First-principles data

Crystal & Space group & Functional & Result & experimental value \\
\hline
Ba3SrS4 & Cmmm & r2SCAN+rVV10 shifted to the HSE06 gap & direct-transition absorption onset at α = 1 × 10⁴ cm⁻¹ 3.26 eV; theoretical excess of the optical onset over the energy gap 0.13 eV; direct-transition absorption onset at α = 10 × 10⁴ cm⁻¹ 3.63 eV; optical absorption coefficient for vertical transitions at a wavelength of 589 nm 0.00 per μm; photovoltaic efficiency limit of a 0.5 μm film from direct optical transitions 2.5 % & - \\
MnCoZnGa & I-42m & r²SCAN & cell volume per atom 12.8 Å³ per atom & - \\
Nb$_{14}$RhZn & Cmmm & r²SCAN & ΔH$_{f}$ -0.07 eV per atom & - \\
Sr$_{2}$AgGa$_{3}$Al$_{4}$ & P$\bar{4}$m2 & r²SCAN & DOS at the Fermi level 0.24 per eV per atom & - \\
ThRe4P2 & Cmmm, orthorhombic & r²SCAN & free-carrier plasma energy without interband screening 2.87 eV; lowest principal unscreened plasma frequency 1.84 eV; lowest plasmon excitation energy 21.86 eV; solar absorptance of an opaque sample 49 %; light transmittance τ$_{v}$ of a 10 nm layer 16 %; width of the hyperbolic frequency range 0.02 eV & - \\
MgRh$_{4}$Si$_{6}$ & I$\bar{4}$2m & r²SCAN & reflectivity at 450 nm 38 %; reflectivity at 550 nm 40 %; reflectivity at 633 nm 40 %; reflectivity at 650 nm 39 % & - \\
RbNiPaS$_{3}$ & Cmcm & r²SCAN & r²SCAN bandgap excluding SOC 0.65 eV & - \\
Na$_{2}$Co$_{2}$(C$_{2}$O$_{4}$)$_{3}$·2H$_{2}$O & P2$_{1}$/c & r2SCAN+U+rVV10 & cell volume per atom 10.9 Å³ per atom & volume 11.28 Å³/atom (293 K, diffraction) \\
Pu$_{2}$Se$_{3}$ & Pnma & r2SCAN+rVV10 & DOS at the Fermi level 0.050 per eV per atom & - \\
La$_{3}$NSe$_{2}$ & C2/c & r2SCAN+rVV10 & electric field gradient (EFG) V$_{zz}$ at nitrogen nuclei 3.18 ×10²¹ V/m²; η$_{Q}$(N) 0.08; magnitude of the N quadrupole coupling constant 1.57 MHz; position of the highest-frequency peak in the nitrogen NQR spectrum 1.21 MHz; electric field gradient (EFG) V$_{zz}$ at selenium nuclei 1.50 ×10²¹ V/m²; η$_{Q}$(Se) 0.53 & - \\
FeNi & I41/amd & r²SCAN & electric field gradient (EFG) V$_{zz}$ at iron nuclei -2.16 ×10²¹ V/m²; η$_{Q}$(Fe) 0.00; electric field gradient (EFG) V$_{zz}$ at nickel nuclei 0.03 ×10²¹ V/m² & - \\
Sr$_{2}$Au$_{4}$Sn$_{3}$Bi & P$\bar{4}$m2 & r²SCAN & cell volume per atom 26.0 Å³ per atom & - \\
Mn$_{5}$Si & Cmmm & r²SCAN & average volume of manganese atoms by Bader partitioning 12.6 Å3; average volume of silicon atoms by Bader partitioning 16.4 Å3 & - \\
C$_{14}$H$_{14}$Cl$_{2}$Zr & C2/c & r2SCAN+rVV10 & average volume of zirconium atoms by Bader partitioning 12.4 Å3; average volume of carbon atoms by Bader partitioning 11.1 Å3; average volume of hydrogen atoms by Bader partitioning 6.5 Å3; average volume of chlorine atoms by Bader partitioning 32.5 Å3 & - \\
FeNi$_{5}$Sb & P4/mmm & r²SCAN & DOS at the Fermi level 0.61 per eV per atom & - \\
SiS2 & I212121 & r²SCAN & single-crystal elastic constant C11 95.0 GPa; single-crystal elastic constant C12 3.2 GPa; single-crystal elastic constant C13 56.7 GPa; single-crystal elastic constant C22 42.7 GPa; single-crystal elastic constant C23 20.8 GPa; single-crystal elastic constant C33 67.8 GPa & - \\